First-principles data

At the PBE+U level, Ca2FeNbO6 [R3] shows a highest magnetic moment on any atom of 3.86 Bohr magnetons, a spontaneous magnetization of 0.00 T and an energetic preference for ferromagnetism over the lowest-lying alternative ordering of -18 meV per magnetic atom.

According to r2SCAN+U, Ni$_{3}$BaO$_{6}$ [P-31m, No. 162] has a highest magnetic moment on any atom of 1.63 Bohr magnetons, a spontaneous magnetization of 0.00 T and an energetic preference for ferromagnetism over the lowest-lying alternative ordering of -4 meV per magnetic atom.

At the r2SCAN level, Pt$_{6}$Rh$_{3}$B [P31m, No. 157] shows a highest magnetic moment on any atom of 0.74 Bohr magnetons, a spontaneous magnetization of 0.36 T, a Fermi-level spin polarization magnitude of 22 % and an energetic preference for ferromagnetism over the lowest-lying alternative ordering of 12 meV per magnetic atom.

At the r2SCAN+U level, K4Co3FeO8 [P4mm] shows a highest magnetic moment on any atom of 3.64 Bohr magnetons and a spontaneous magnetization of 0.05 T.

At the PBE level, YFe4Ge2 [Pnnm] shows a highest magnetic moment on any atom of 2.01 Bohr magnetons, a spontaneous magnetization of 0.00 T, a Fermi-level spin polarization magnitude of 0.0 % and an energetic preference for ferromagnetism over the lowest-lying alternative ordering of -18 meV per magnetic atom. Measurements on it find an ordered moment of 0.63 μB (polycrystal, for Fe, 1.5 K, neutron powder diffraction).

At the r2SCAN+U+rVV10 level, Fe$_{3}$F$_{8}$ [C2/m, No. 12] shows a highest magnetic moment on any atom of 4.02 Bohr magnetons, a spontaneous magnetization of 0.50 T and an energetic preference for ferromagnetism over the lowest-lying alternative ordering of -35 meV per magnetic atom.

At the r2SCAN level, GdCr3Ge2 [P6/mmm] shows a highest magnetic moment on any atom of 7.20 Bohr magnetons, a spontaneous magnetization of 0.00 T and a Fermi-level spin polarization magnitude of 0.0 %.

At the r2SCAN level, Mn4Ni5As4 [P-43m] shows a highest magnetic moment on any atom of 3.72 Bohr magnetons, a spontaneous magnetization of 1.04 T, a Fermi-level spin polarization magnitude of 40 % and an energetic preference for ferromagnetism over the lowest-lying alternative ordering of 77 meV per magnetic atom.

At the r2SCAN+U level, Co$_{7}$Cs$_{7}$O$_{16}$ [P-4, No. 81] shows a highest magnetic moment on any atom of 2.80 Bohr magnetons, a spontaneous magnetization of 0.16 T and an energetic preference for ferromagnetism over the lowest-lying alternative ordering of -338 meV per magnetic atom.

At the r2SCAN level, NbOsLi$_{2}$O$_{6}$ [Pnn2, No. 34] shows a highest magnetic moment on any atom of 1.32 Bohr magnetons, a spontaneous magnetization of 0.00 T and an energetic preference for ferromagnetism over the lowest-lying alternative ordering of -50 meV per magnetic atom.

At the r2SCAN level, Na$_{2}$Ni$_{3}$P$_{2}$O$_{10}$H$_{2}$ [C2/m, No. 12] shows a highest magnetic moment on any atom of 1.65 Bohr magnetons, a spontaneous magnetization of 0.00 T and an energetic preference for ferromagnetism over the lowest-lying alternative ordering of -4 meV per magnetic atom.

At the r2SCAN level, FeBO$_{3}$ (iron(III) borate) [P-31c, No. 163] shows a highest magnetic moment on any atom of 3.94 Bohr magnetons, a spontaneous magnetization of 0.00 T and an energetic preference for ferromagnetism over the lowest-lying alternative ordering of -169 meV per magnetic atom. Measurements on FeBO3 (R-3c) find an ordered moment of 4.7 μB (for Fe, 77 K) and a saturation magnetisation of 0.0115 T (300 K, weak net magnetisation of antiferromagnet).

At the r2SCAN level, BaNiVS3 [Cmcm] (remark: the magnetic order is undecided) shows a highest magnetic moment on any atom of 2.01 Bohr magnetons, a spontaneous magnetization of 0.10 T and a Fermi-level spin polarization magnitude of 100 %.

According to r2SCAN+U, Cs3NiO2(CO3) [P-1] has a highest magnetic moment on any atom of 0.79 Bohr magnetons, a spontaneous magnetization of 0.00 T and an energetic preference for ferromagnetism over the lowest-lying alternative ordering of -2 meV per magnetic atom.

According to r2SCAN, NiSrF$_{4}$ [Cmc2$_{1}$, No. 36] has a highest magnetic moment on any atom of 1.69 Bohr magnetons, a spontaneous magnetization of 0.00 T and an energetic preference for ferromagnetism over the lowest-lying alternative ordering of -48 meV per magnetic atom.

According to r2SCAN+U, Na2NiAlF7 [Imma] has a highest magnetic moment on any atom of 1.75 Bohr magnetons, a spontaneous magnetization of 0.00 T and an energetic preference for ferromagnetism over the lowest-lying alternative ordering of -4 meV per magnetic atom. In experiments on it, the saturation moment per atom is 0.0136 μB (spontaneous moment, extrapolated to 0 K, magnetisation). In experiments on Na2NiAlF7 (phase not stated), the ordered moment is 1.1 μB (for Ni, 4.2 K, neutron diffraction).